Q: What does DFT (LDA) give for Cu4In3ScO8 in P2/m (remark: doubtful)?
A: The hole mass (harmonic mean over directions) is 2.901 m_e.

Q: What does DFT-PBE give for tetragonal CoNiRuSi6 in I4mm, No. 107?
A: The formation energy is -0.38 eV per atom.

Task: estimate the DFT (LDA) result for Hf2WVO8 in Cmmm (+1% biaxial strain in the (100) plane).
Answer: magnetic moment 0.24 μB per atom

Q: What does PET-OMAD-S (machine-learned potential) give for monoclinic N3TiZr2 in P2/m, No. 10?
A: The lowest optical phonon at the zone centre (negative if imaginary) is 143.1 cm⁻¹.

Task: estimate the WC result for ZrTi2SnO8 in Imm2.
Answer: hole mass (harmonic mean over directions) 1.922 m_e

Q: What does DFT-PBEsol give for hexagonal C6Yb in P63/mmc, No. 194 (remark: doubtful)?
A: The lattice constant c is 8.722 Å.
As measured, C6Yb (P63/mmc) has a = 4.32, c = 9.14 Å (stage-1 graphite intercalation compound, A-alpha-A-beta stacking).

Task: estimate the DFT-r2SCAN result for a sheet of ZrSSe (+1% biaxial strain in its plane) (remark: doubtful).
Answer: electron affinity 5.18 eV

Task: estimate the DFT-r2SCAN result for Cs2KNiF6 in Fm-3m.
Answer: largest spin moment on one atom 2.210 μB

Task: estimate the DFT-PBEsol result for AgCuAl in P3m1.
Answer: bulk modulus 121 GPa

Q: What does DFT-PBEsol give for tetragonal Ba2HfO6Pb in P4/mmm, No. 123 (under biaxial strain of +1.5% in the (001) plane)?
A: The volume is 15.2 Å³ per atom.

Q: What does HSE06@PBE give for tetragonal Ca2O6SnZr in P4/mmm, No. 123?
A: The calculated band gap is 4.46 eV.

Q: What does DFT-PBE give for tetragonal CuInN2Rb in P-4m2, No. 115?
A: The density of states within about 0.2 eV of the Fermi level is 0.897 states/eV per atom.

Task: estimate the WC result for tetragonal CrN2Ta in P4/mmm, No. 123 (magnetic moments reversed on every other (100) plane).
Answer: magnetic moment 0.00 μB per atom

Task: estimate the PBE+D3(BJ) result for YTeCl in P63mc.
Answer: elastic constant C13 22.41 GPa, elastic constant C33 15.79 GPa, elastic constant C44 17.66 GPa and Poisson's ratio (Hill average) 0.272

Task: estimate the HSE03 result for tetragonal CdO2Zn in P-4m2, No. 115 (using the MgZnO2 cell parameters).
Answer: calculated smallest direct gap 1.376 eV

Task: estimate the DFT-PBE result for CdTe (ε_[111] = +0.5%, uniaxial) (remark: without LO-TO splitting).
Answer: highest zone-center phonon 130 cm⁻¹
When unstrained CdTe (F-43m) is measured, the highest zone-centre phonon is 141 cm⁻¹ (Raman scattering).